Simulation summary

We ran MEAM (force field) on cubic Si₇C in P4̄3m, cubic and found that its atomic volume is 18 Å³ per atom.
We ran GGA-PBEsol on tetragonal ordered Zr₀.₅Ti₀.₅N in P4/mmm, tetragonal and found that its atomic volume is 11 Å³ per atom.
We ran GGA-PBEsol on orthorhombic Zr₂HfN₄ in Imma, orthorhombic and found that its atomic volume is 13 Å³ per atom.
When monoclinic iridium(IV) selenide in C2/m, monoclinic is calculated with r²SCAN, the atomic volume is 20 Å³ per atom. Experimentally, IrSe2 (Pnma) has a volume of 19.35 Å³/atom (diffraction).
We ran GGA-PBE on TaAg3 in Pm-3m and found that its atomic volume is 18 Å³ per atom.
We ran GGA-PBEsol on cubic Rh₄CuZnO₈ in F4̄3m, cubic and found that its atomic volume is 11 Å³ per atom.
We ran PET-OMat-S (machine-learned potential) on monoclinic Sr₂SbVO₆ in Pm, monoclinic and found that its atomic volume is 16 Å³ per atom.
We ran GGA-PBEsol on tetragonal Al₈Cu₂RuCo in I4/mmm, tetragonal and found that its atomic volume is 16 Å³ per atom.
When zinc-blende gallium mononitride in F4̄3m, cubic is calculated with GGA-PBEsol, the atomic volume is 11 Å³ per atom. In the lab, GaN (P63mc) shows a volume of 11.52 Å³/atom (diffraction).
When trigonal ordered Ge₀.₅Si₀.₅O₂ in P321, trigonal is calculated with r²SCAN, the atomic volume is 17 Å³ per atom.
We ran GGA-PBEsol on Ta2MoSi6 in C222 and found that its atomic volume is 14 Å³ per atom.
We ran LDA on cubic ordered CdSe₀.₂₅S₀.₇₅ in P4̄3m, cubic and found that its atomic volume is 25 Å³ per atom.